First-principles data

Crystal  Symmetry  Theory  Result  measured
A15 Ti3Ir  -  r2SCAN  volume 16 Å³ per atom  volume = 15.64 Å³/atom (diffraction)
GaGeO3  P-31m  evGW0 from r2SCAN  least direct gap by evGW0 5.01 eV  -
Ba2Sc2O5  Ima2  an independent-particle absorption spectrum (r2SCAN, shifted to HSE06's gap)  calculated height of the onset of absorption above the band gap 0.48 eV; birefringence at 589 nm 0.023; refractive index at 589 nm 1.98  -
Sc4Pd2In5  Pbam  r2SCAN  bulk modulus 80 GPa  -